{"formula": "Al2BGa3N6", "sg": "P3m1", "xc": "PET-OMAD-S (machine-learned potential)", "remark": "without LO-TO splitting", "highest zone-center phonon [cm-1]": 1093}
{"formula": "CoGe2Ni", "sg": "Pmc21", "case": "+1.12% shear, axes [100] and [010]", "xc": "GGA-PBE", "mean distance to the nearest neighbour [Å]": 2.344, "shortest distance from Co to its first shell of neighbours [Å]": 2.339, "longest distance from Co to its first shell of neighbours [Å]": 2.910}
{"formula": "Se", "sg": "P3121", "case": "under uniaxial strain of +0.5% in the [0001] direction", "xc": "r2SCAN+D3(BJ)", "remark": "doubtful: it relaxed to a cell whose proportions differ from the given one's by over 8%", "electron effective mass [m_e]": 0.21}
{"formula": "GeO6Ti2", "sg": "C222", "case": "+2.4% [100] uniaxial strain, lateral dimensions fixed", "xc": "CHGNet 0.3.0 (machine-learned potential)", "energy relative to the unstrained cell [meV/atom]": 2.669, "uniaxial stress, positive in tension [GPa]": 1.890}
{"formula": "Au2CoSn", "sg": "Fm-3m", "xc": "GGA-PBEsol", "remark": "not the ground state", "formation energy [eV/atom]": 0.21}
{"formula": "Cu3PS2Se2", "sg": "C2", "case": "+6.75% shear strain between [100] and [010]", "xc": "HSE06+D4", "computed smallest direct gap [eV]": 1.430}
{"formula": "BaAu2PbO4", "sg": "C2/m", "case": "-1.5% biaxial strain in the (001) plane", "xc": "GGA-PBE", "density of states within about 0.2 eV of the Fermi level [states/eV per atom]": 0.146, "energy relative to the unstrained cell [meV/atom]": 2.585, "mean in-plane stress, positive in tension [GPa]": -1.411}
{"formula": "HfO8TiZr2", "sg": "I-4", "xc": "GGA-PBE", "remark": "doubtful: it includes the strain energy of another functional's geometry", "formation energy [eV/atom]": -3.34}
{"formula": "CrTiHfN3", "sg": "I4mm", "xc": "SCAN", "magnetic moment [μB/atom]": 0.31}
{"formula": "Co8Nb3Ta", "sg": "R3m", "case": "biaxially strained by +2% in the (0001) plane, cell otherwise fixed", "xc": "GGA-PBE", "density of states within about 0.4 eV of the Fermi level [states/eV per atom]": 1.626, "spin polarisation near the Fermi level [%]": -9.09, "largest spin moment on one atom [μB]": 0.465, "mean in-plane stress, positive in tension [GPa]": 9.802}
{"formula": "theta-Al2O3", "case": "(001) biaxial strain, ε = -1%", "xc": "GGA-PBEsol", "lattice constant a [Å]": 11.69, "lattice constant b [Å]": 2.892, "lattice constant c [Å]": 5.669, "density [g/cm³]": 3.642, "mean distance to the nearest neighbour [Å]": 1.786, "shortest distance from O to its first shell of neighbours [Å]": 1.755, "measured": "Al2O3 (C2/m): a = 11.854, b = 2.904, c = 5.622 Å (neutron powder diffraction, on the paper's own axes); unstrained Al2O3 (θ, monoclinic, C2/m): density = 3.56 g/cm³"}
{"formula": "MoN2Zr", "sg": "P-6m2", "xc": "WC", "density of states within about 0.2 eV of the Fermi level [states/eV per atom]": 0.260, "mean Fermi velocity [10⁵ m/s]": 2.239}
{"formula": "Ge8SSe7", "sg": "Cm", "case": "biaxially strained by +2.4% in the (001) plane, cell otherwise fixed", "xc": "LDA", "remark": "doubtful", "hole mass (harmonic mean over directions) [m_e]": 0.430}
{"formula": "HfN2Zr", "sg": "P-6m2", "case": "+3.6% [0001] uniaxial strain, lateral dimensions fixed", "xc": "r²SCAN", "computed band gap [eV]": 0.00}
{"formula": "Ba2O9SrZr3", "sg": "Pmm2", "xc": "vdW-DF-cx", "remark": "doubtful: it includes the strain energy of another functional's geometry", "formation energy [eV/atom]": -3.68}
{"formula": "CuI", "sg": "P3m1", "case": "(0001) biaxial strain, ε = +1%", "xc": "r2SCAN+D3(BJ)", "volume [Å³/atom]": 26.5, "measured": "unstrained CuI (F-43m): volume = 29.08 Å³/atom (diffraction)"}